Simulation summary

When CsCl-type CsI (space group Pm-3m) is calculated with PET-OMat-S+D3(BJ) (machine-learned potential), the V/N is 47.7 Å³/atom. Measurements on it find a volume of 47.62 Å³/atom (diffraction).

We ran revPBE on B1 indium mononitride (at 10 GPa) and found that its V/N is 12.4 Å³/atom. When InN (P63mc) at ambient pressure is measured, the volume is 15.39 Å³/atom (diffraction).

When KNaF2 (space group R-3m) is calculated with CHGNet 0.3.0 (machine-learned potential), the V/N is 16.5 Å³/atom.

When rock-salt scandium monoarsenide (space group #225) (+2% biaxial strain in the (001) plane) is calculated with r2SCAN meta-GGA, the V/N is 21.3 Å³/atom. In experiments on unstrained ScAs (Fm-3m), the volume is 20.39 Å³/atom (diffraction).

When Sn2CuAg5 (space group #6) (-2.4% uniaxial strain along [001]) is calculated with PBE+D3, the V/N is 18.0 Å³/atom.

When MoW2O9 (space group #123) is calculated with PET-OMAD-S (machine-learned potential), the V/N is 13.7 Å³/atom.

We ran DFT (PBE) on Nb2O5 (niobia) (space group #10) (-1% uniaxial strain along [010]) and found that its V/N is 14.1 Å³/atom. Experiment gives unstrained Nb2O5 (C2/c) a volume of 11.91 Å³/atom (diffraction).

We ran r²SCAN+rVV10 on GaAuH4 (space group #65) and found that its V/N is 11.2 Å³/atom.